Crystal	Space group	Case	Functional	Remark	Result	lab value
ferroelectric LiTaO3	R3c	neutral O vacancy, 40-atom cell, from the pure elements	r²SCAN	doubtful: it includes the strain energy of another functional's geometry	defect formation energy 6.96 eV	-
orthorhombic iron nickel boride FeNiB₂	Pmc2₁	(010) face, film thickness 3.9 Å	LDA	doubtful	N(E) within ~0.2 eV of EF 1.061 states/eV per atom	-
wurtzite BeO	-	(101̄0) face, film thickness 4.7 Å	LDA	-	computed direct band gap 5.504 eV	bulk BeO (wurtzite, P63mc): band gap 10.6 eV
orthorhombic Fe₂CoNi intermetallic	Cmcm	(001) face, film thickness 4.0 Å	EAM (force field)	-	surface energy per unit area 1.66 J m⁻²	-
orthorhombic FeCoNi intermetallic	Imm2	(010) face, film thickness 7.0 Å	LDA	doubtful	N(E) within ~0.2 eV of EF 1.311 states/eV per atom	-
rhombohedral gold gallium telluride AuGaTe₂	R3m	(112̄0) face, film thickness 9.1 Å	PET-OMat-S (machine-learned potential)	-	surface energy per unit area 0.06 J m⁻²	-
monoclinic HfO₂	-	(001) face, film thickness 10.5 Å	LDA	-	IP 7.52 eV	-
tetragonal magnesium lutetium sulfide MgLu₂S₄	I4₁/amd	substitutional Ag impurity at the Mg site (Ag_Mg), substitution level 1/4	PBE	doubtful: it includes the strain energy of another functional's geometry	substitution energy E_sub 3.50 eV	-
trigonal ordered Ge₀.₇₅Sn₀.₂₅	P3m1	(112̄0) face, 8.3 Å thick hydrogen-passivated film	PBEsol	-	E_vac − E_CBM 3.52 eV	-
tetragonal rhodium oxide RhO₂	P4₂/mnm	substitutional Sb impurity at the Rh site (Sb_Rh), substitution level 1/8	optB86b-vdW	-	N(E) within ~0.4 eV of EF 0.503 states/eV per atom	-
InGaPAs	R3m	(11-20) surface, 8.1 Å film	HSE06	-	computed direct band gap 2.121 eV	-
trigonal ordered InSe₀.₅S₀.₅	P3̄m1	neutral Se vacancy (V_Se), 32-atom supercell	PBE+D3(BJ)	-	mean outward relaxation of the nearest neighbours around the defect -0.270 Å; largest displacement of a host atom 0.276 Å	-
2H-GaAs	-	-	r²SCAN	-	computed largest gap near EF 1.180 eV; computed HOMO-LUMO energy gap ΔEHL 1.180 eV	GaAs (phase not stated): band gap 1.42 eV (crystalline material)
monoclinic In₂Ga₃P₃As₂	Cm	neutral In-on-Ga antisite defect (In_Ga) (next to 1 As and 3 P), 30-atom supercell	r²SCAN	-	computed largest gap near EF 0.963 eV; computed HOMO-LUMO energy gap ΔEHL 0.963 eV	-
trigonal zirconium osmium phosphide ZrOsP	P31m	substitutional Se impurity at the P site (Se_P) (next to 6 Os and 3 Zr), substitution level 1/9	PBEsol	doubtful: the average over energy may be far from the value at the Fermi level itself, and can even change the other way	N(E) within ~0.4 eV of EF 0.453 states/eV per atom	-
beta-Ga₂Se₃	-	(010) face, film thickness 12.0 Å	HSE06@PBE	-	computed VBM–CBM gap 2.11 eV	bulk Ga2Se3 (β, Cc): band gap 1.98 eV (300 K, indirect, optical absorption)
tetragonal strontium hafnium titanium oxide Sr₂HfTiO₆	I4/m	-	MACE-MPA-0 (machine-learned potential)	-	V/N 13.1 Å3/atom	-
rhombohedral Si₅C₃Ge₂	R3m	neutral C-on-Si antisite defect (C_Si) (site 5 of 5), 30 atoms per supercell, pure elements as reference	LDA	-	defect formation energy 4.22 eV	-
tetragonal hafnium tantalum niobium carbide HfTaNbC₃	I4mm	-	revPBE	-	N(E) within ~0.4 eV of EF 0.319 states/eV per atom	-
rhombohedral SnCSi₆	R3m	(112̄0) face, film thickness 11.3 Å	PBE	-	surface energy per unit area 0.82 J m⁻²	-
orthorhombic HfZrO₃Te	Pmm2	2D slab, number of layers: 1	PBE+D3(BJ)	-	average nearest-neighbor distance 2.177 Å; thickness between the outermost atoms 5.753 Å; a 3.233 Å; cell length b 3.992 Å	-
trigonal ordered Mg₀.₃₇₅Zn₀.₆₂₅O	P3m1	neutral Zn-on-Mg antisite defect (Zn_Mg) (site 2 of 3), 48 atoms per supercell, pure elements as reference	PBEsol	-	defect formation energy 2.40 eV	-
CdI2-type HfS₂	-	2D slab, thickness of 2 layers	HSE06@PBE	-	IP 6.87 eV	-
tetragonal ordered Mg₀.₇₅Zn₀.₂₅O	P4/mmm	(110) face, film thickness 10.6 Å	r²SCAN	-	IP 4.94 eV	-
rhombohedral ordered In₀.₅Ga₀.₅S	R3m	2D slab, number of layers: 1	PET-OMAD-S+D3(BJ) (machine-learned potential)	-	energy of cleavage 0.46 J m⁻²	-
AlB2-type CaGa2	P6/mmm	(11-20) surface, 8.6 Å film	r²SCAN	-	computed VBM–CBM gap 0.00 eV	-
tetragonal Ti₂AgCu intermetallic	P4mm	(110) face, film thickness 4.5 Å	PBEsol	-	average nearest-neighbor distance 2.534 Å; extent of the slab's atomic coordinates along the surface normal 2.489 Å; shortest interatomic distance d_min 2.447 Å	-
orthorhombic ordered W₀.₅Mo₀.₅	Cmmm	(010) face, film thickness 8.9 Å	PBEsol	-	N(E) within ~0.2 eV of EF 0.811 states/eV per atom	-
rhombohedral CdSiN₂	R3m	(112̄0) face, film thickness 9.4 Å	PBEsol	-	computed VBM–CBM gap 0.39 eV	-
orthorhombic rhodium telluride RhTe₂	Pnnm	(100) face, film thickness 10.8 Å	PBEsol	-	E_vac − EF 4.65 eV	-
cubic InN	-	(110) face, film thickness 8.9 Å	HSE06	-	IP 5.85 eV	-
SrHfRu2Ge2	Pmn21	(100) surface, 8.8 Å film	PBE	-	N(E) within ~0.2 eV of EF 0.630 states/eV per atom	-